Cu2HgBeO5 [P2] by r²SCAN+rVV10 → volume per atom 10.1 Å^3/atom
ruthenium sesquioxide [C2/c] by r²SCAN → net magnetic moment μ 0.00 μB/atom
CdCo2S3 [Cc] by r²SCAN → volume per atom 20.2 Å^3/atom
NbVS4 [Pbcm] by r²SCAN+rVV10 → net magnetic moment μ 0.00 μB/atom
Mg2ZrO4 [P-4m2] by r²SCAN → crystallographic density D_x 4.21 g/cm^3, E_hull (compound itself excluded from the hull) 58 meV/atom, cohesive energy 6.17 eV/atom
c-boron phosphide by the RPA on formation and cohesion (on r²SCAN's orbitals) → ACFDT-RPA formation energy -0.52 eV/atom, cohesive energy in the random-phase approximation 4.98 eV/atom; vs measured: formation enthalpy -115.5 kJ/mol (cubic, 298 K), cohesive energy 5.14 eV per atom (with the zero-point energy taken out)
ZrV2S5 [P-1] by r²SCAN+rVV10 → volume per atom 19.2 Å^3/atom
stannite Ag2ZnSiS4 by HSE → calculated minimum direct band gap 2.53 eV; vs measured: Ag2ZnSiS4 (monoclinic, Pc): band gap 3.28 eV (direct)
CrTiO3 [P-1] by r²SCAN+U → volume per atom 10.2 Å^3/atom
alpha-gallium(III) oxide [R-3c] by r²SCAN+rVV10 → volume per atom 9.6 Å^3/atom; vs measured: Ga2O3 (C2/m): volume 10.44 Å³/atom (273 K, diffraction)
B5C36N5 [P1], compare: mixture by BEEF-vdW → DFT formation energy E_form (BEEF-vdW) -0.218 eV/atom, standard deviation σ_BEEF of the formation energy E_f 0.039 eV/atom, ensemble error estimate for the energy with respect to the mixture of competing phases 2 meV/atom, fraction of the ensemble in which it is lower in energy than the mixture of competing phases 0.00 %
CuVMoI6 [P42/m] by r²SCAN+U+rVV10 → crystallographic density D_x 5.18 g/cm^3
LiAt [Fm-3m] by r²SCAN → bulk modulus 19 GPa
RuAu3P3 [P-31m] by r²SCAN+rVV10 → heat of formation -0.09 eV/atom
FeRuSi [P-62m] by r²SCAN → crystallographic density D_x 7.97 g/cm^3, E_hull (compound itself excluded from the hull) 109 meV/atom, cohesive energy 5.55 eV/atom, D(E_F) 0.37 per eV per atom
YNiRuIrPdZn [P3m1] by r²SCAN → calculated band gap 0.00 eV
tin(IV) pyrophosphate(01-12) [R-3] by r²SCAN → surface energy σ 0.69 J/m2
MgBeH4 [Cmcm] by r²SCANh → calculated band gap 4.23 eV
Sc2GaTiO5 [Cm] by r²SCAN+U → heat of formation -3.25 eV/atom
WAl2As4 [P21] by r²SCAN+rVV10 → crystallographic density D_x 6.25 g/cm^3, E_hull (compound itself excluded from the hull) 91 meV/atom, cohesive energy 4.31 eV/atom, D(E_F) 0.09 per eV per atom
Ti2Zn3Sn [P-62m] by r²SCAN → crystallographic density D_x 6.51 g/cm^3, E_hull (compound itself excluded from the hull) 135 meV/atom, cohesive energy 3.00 eV/atom, D(E_F) 0.39 per eV per atom
Hg4SiO4 [Cc] by r²SCAN+rVV10 → net magnetic moment μ 0.00 μB/atom
Y2MoO5 [P4/m] by r²SCAN → shear modulus μ 67 GPa, Young modulus 177 GPa
B3P3N8 [P-4] by HSE → calculated band gap 2.93 eV
TiNi5Ge [Amm2] by r²SCAN → volume per atom 11.4 Å^3/atom
cobalt(II) selenide [F-43m] by r²SCAN+rVV10 → calculated band gap 0.83 eV
AgGaAl2 [R-3m] by r²SCAN → shear modulus μ 32 GPa, Young modulus 86 GPa
La3Nb2Ge2 [P4/nmm] by r²SCAN (remark: the magnetic order is undecided) → net magnetic moment μ 0.18 μB/atom
Ti15Mn8Co8Ga [F-43m] by r²SCAN → heat of formation -0.27 eV/atom
K3TlAt4(0001) [P63/mmc] by r²SCAN+rVV10 → surface energy σ 0.13 J/m2
LaMgGaTe4 [I-4] by diffusion Monte Carlo on cohesion (with LDA's fixed nodes) → DMC atomization energy per atom 3.78 eV/atom
Zn2TeS [P-4m2] by r²SCAN+rVV10 → heat of formation -0.69 eV/atom